Formula; Space group; Functional; Result; experiment
open-framework Si (Si24); -; LDA; calculated minimum direct energy gap 0.470 eV; smallest direct gap = 1.51 eV (single crystal, optical absorption)
Cs2LaBiSe4; P2/m; vdW-DF-cx; formation energy per atom -1.46 eV atom⁻¹; -